Simulation summary

With GFN1-xTB (tight binding), we obtain for NbW₃S₇Se (P3m1) a DOS within ~0.4 eV of EF of 0.251 states/eV per atom, a Voigt–Reuss–Hill shear modulus of 27.68 GPa, a Young's modulus (Voigt–Reuss–Hill average) of 71.88 GPa, a C11 of 178.2 GPa, a C12 of 37.55 GPa and a C13 of 13.86 GPa. With GGA-PBE, we obtain for RbCd₄As₃ (R3̄m) ((0001)-plane biaxial strain: +2%) (remark: doubtful) a DOS within ~0.2 eV of EF of 0.048 states/eV per atom. Calculations on trigonal potassium hexafluorogermanate (ε_[0001] = -1.5%, uniaxial) with PET-OMAD-S (machine-learned potential) yield an average volume per atom of 14 Å3/atom. Experimentally, unstrained K2GeF6 (P-3m1) has a volume of 14.13 Å³/atom (diffraction). Calculations on Nb₂Zr₂TiN₅ (R3̄m) (using the Hf₂Zr₂TiN₅ cell parameters) with GGA-PBEsol yield an average nearest-neighbor distance ⟨dNN⟩ of 2.221 Å and a Nb-site bond length averaged over the 6 nearest neighbours of 2.228 Å. With r²SCAN, we obtain for δ-niobium nitride (remark: doubtful) a Fermi-level density of states of 0.412 states/eV per atom. Calculations on LiAlSn2O6 (R3) with MACE-MPA-0 (machine-learned potential) yield a C44 of 68.18 GPa, a Poisson's ratio (Voigt–Reuss–Hill average) of 0.275, a longitudinal wave velocity of the polycrystalline aggregate of 6.610 km/s, a vt (polycrystal) of 3.685 km/s and an elastic-constant Debye temperature TD of 550.5 K. Calculations on CsRbMnF₆ (F4̄3m) with GGA-PBEsol yield a net spin moment of 0.3 μB/atom. Calculations on sulfur (S) (P3₁21) ((112̄0)-plane biaxial strain: +1.6%) with PBE+D4 yield a calculated band-gap energy of 1.4 eV. In experiments on unstrained S (orthorhombic, Fddd), the band gap is 2.6 eV. With GGA-PBEsol, we obtain for hR3-calcium disilicide ((0001)-plane biaxial strain: +1.2%) an average volume per atom of 22 Å3/atom. As measured, unstrained CaSi2 (P-3m1) has a volume of 22.25 Å³/atom (diffraction). Calculations on Mg₂STe (P6₃mc) with GGA-PBEsol (remark: without LO-TO splitting) yield a highest-frequency Γ mode without LO–TO splitting of 381 cm⁻¹. Calculations on Ta2WMoC4 (Amm2) with GGA-PBEsol yield an elastic-constant Debye temperature TD of 580.9 K. Calculations on Tl₄C₃ (R3̄m) with PET-OMat-S (machine-learned potential) yield a C44 of 20.46 GPa, a Poisson's ratio (Voigt–Reuss–Hill average) of 0.305, a longitudinal wave velocity of the polycrystalline aggregate of 3.139 km/s, a vt (polycrystal) of 1.664 km/s and an elastic-constant Debye temperature TD of 204.2 K. With GGA-PBE, we obtain for InGaAl₂O₆ (Cm) ((010)-plane biaxial strain: +3%) an average electron effective mass of 0.29 m0. Calculations on Hf₃ScTi₄Si₈ (Pm) (under biaxial strain of +2.4% in the (001) plane, other dimensions fixed) with GGA-PBE yield a calculated band-gap energy of 0.0 eV. Calculations on zinc sulfate (ZnSO₄) (F4̄3m) (at 4.5 GPa) with GGA-PBEsol yield an average volume per atom of 19 Å3/atom. Experiment gives ZnSO4 (Pnma) at ambient pressure a volume of 11.55 Å³/atom (diffraction). With SevenNet-l3i5+D3(BJ) (machine-learned potential), we obtain for Cd₂AsI (R3m) (using the Cd₂AsBr cell parameters) a C44 of 0.75 GPa and a Poisson's ratio (Voigt–Reuss–Hill average) of 0.445.